Crystal	Symmetry	System	Theory	Result	experiment
LaCrGe3	P63/mmc	-	RPBE	density of states within about 0.4 eV of the Fermi energy 0.418 states/eV per atom; spin polarisation in the vicinity of the Fermi level -8.79 %; largest local spin magnetic moment μ_spin 1.748 Bohr magnetons	ordered moment = 1.22 μB (hexagonal BaNiO3-type, for Cr, neutron diffraction)
TiPtSe4	P-3m1	Sc substitutional on Ti (ScTi), 1 out of 4	rev-vdW-DF2	density of states within about 0.4 eV of the Fermi energy 0.235 states/eV per atom	-